## Ti2NbAlC2 [P3m1]
r2SCAN results
volume: 13 Å³ per atom

## Ge7Si [C2/m]
PET-OMAD-S (machine-learned potential) results
volume: 22 Å³ per atom

## VTaSi4 [Amm2]
SevenNet-l3i5 (machine-learned potential) results
volume: 14 Å³ per atom

## ST12 Ge, -1.2% uniaxial deformation along [110]
CHGNet 0.3.0 (machine-learned potential) results
remark: doubtful: it relaxed to a cell whose proportions differ from the given one's by over 8%
volume: 21 Å³ per atom
experimental value: unstrained Ge (P43212): volume = 20.45 Å³/atom (diffraction)